trilithium vanadate (Li3VO4) (Pmn2_1), uniaxial strain ∥ [010]: +0.8% | DFT-PBE (remark: without LO-TO splitting) | top zone-centre optical mode 819 1/cm; vs measured: unstrained Li3VO4 (Pmn21): highest zone-centre phonon = 884 cm⁻¹ (powder, infrared absorption)
CdZnTe2 (P-4m2), uniaxial strain ∥ [001]: -1.6% | MS2 | effective mass of electrons 0.09 m0
Mg2OS (P-6m2), pressurized to 10 GPa | DFT-r2SCAN | theoretical lowest direct bandgap 1.741 eV
HfZrTaNb2N5 (Imm2), sheared by +2.4% between the [001] and [100] axes | DFT-r2SCAN | mean nearest-neighbour distance 2.193 Å | shortest N–neighbor distance in the first coordination shell 2.158 Å | largest N–ligand distance in the first coordination shell 2.361 Å
As2S3, sheet, +2% uniaxial strain in its plane, at right angles to a shortest lattice vector, other dimensions held | SCAN | conduction band minimum below the vacuum level 3.83 eV
GaAlO3 (R3c), +0.75% biaxial strain in the (0001) plane | DFT-PBEsol | elastic strain energy 1.481 meV/atom | mean in-plane stress σ∥ (positive = tensile) 3.791 GPa
cubic cadmium difluoride, under biaxial strain of +1.6% in the (111) plane | DFT-PBE | lowest q = 0 optical phonon frequency ν_opt (minus sign if imaginary) 181.5 1/cm | direction-averaged optical dielectric constant 2.820 | directionally averaged long-wavelength refractive index 1.679 | optical anisotropy Δn (ne − no) 0.006; vs measured: unstrained CdF2 (C1 (fluorite), Fm-3m): refractive index = 1.56 (at 589 nm); unstrained CdF2 (fluorite, Fm-3m): electronic permittivity = 2.4
W3SnS5Se3 (P3m1), uniaxial strain ∥ [11-20]: -3% | PBE+D3(BJ) | electronic density of states near the Fermi level (within about 0.4 eV) 0.178 states/eV per atom | elastic strain energy 8.942 meV/atom | uniaxial stress (tension positive) -4.835 GPa
Sc3InAl2N6 (P3m1) | LDA (VWN) | direction-averaged hole mass mh (harmonic mean) 0.551 m0
Sb4S3Se3, nanosheet, isotropic in-plane strain of -1% | DFT-r2SCAN (remark: doubtful) | conduction band minimum below the vacuum level 4.38 eV
GdPd3 (Pm-3m) | DFT-PBEsol (remark: doubtful) | electronic density of states near the Fermi level (within about 0.2 eV) 0.444 states/eV per atom | spin polarization near the Fermi level -2.78 %
GaAl2P2As (Cm) | SevenNet-0 (machine-learned potential) (remark: without LO-TO splitting) | top zone-centre optical mode 396 1/cm
NbWTi2O8 (Pm), -1.5% biaxial strain in the (001) plane, other dimensions held | DFT-r2SCAN (remark: doubtful) | elastic strain energy 8.312 meV/atom
GaAlSb2 (R3m) | DFT (LDA) (remark: doubtful: it includes the strain energy of another functional's geometry) | heat of formation -0.13 eV/atom
AlSiGeNbO8 (I-4m2) | DFT-r2SCAN | heat of formation -2.61 eV/atom
Pb3HfSn2O9 (Cmmm) | SCAN (remark: doubtful) | direction-averaged hole mass mh (harmonic mean) 1.599 m0
Sn2GeSi5 (P3m1) | DFT-PBEsol | cell volume per atom 23.6 A^3/atom
tetragonal bismuth(III) oxybromide (P4/nmm), under biaxial strain of +1.6% in the (001) plane | PBE+D3(BJ) | a-axis lattice constant 3.999 Å | c-axis lattice parameter 7.892 Å | mass density 8.022 g/cc | mean nearest-neighbour distance 2.637 Å | shortest Br–neighbor distance in the first coordination shell 3.204 Å | largest Br–ligand distance in the first coordination shell 3.999 Å; vs measured: unstrained BiOBr (tetragonal, P4/nmm): a = 3.928, c = 8.116 Å, density = 8.08 g/cm³ (298 K)
α-germanium(II) selenide (Pnma) | rev-vdW-DF2 | energy relative to the rock-salt phase 0.73 meV/atom
cesium hexabromoselenate(IV) (Cs2SeBr6) (Fm-3m), uniaxial strain ∥ [111]: +2.4% | DFT-PBE | cell volume per atom 38.8 A^3/atom
zinc blende carborundum, under biaxial strain of -1% in the (111) plane | DFT (LDA) | cell volume per atom 10.0 A^3/atom; vs measured: unstrained SiC (F-43m): volume = 10.35 Å³/atom (diffraction)
rutile-type cobaltous fluoride, same cell size and shape as MnF2 | PBEsol+U | magnetization M 0.00 μB per atom
SnCoH3 (Cmcm) | revPBE | electronic density of states near the Fermi level (within about 0.2 eV) 0.486 states/eV per atom
CrAl3 (Pm-3m), same cell size and shape as CrIr3 | MACE-MPA-0 (machine-learned potential) | lowest q = 0 optical phonon frequency ν_opt (minus sign if imaginary) 191.1 1/cm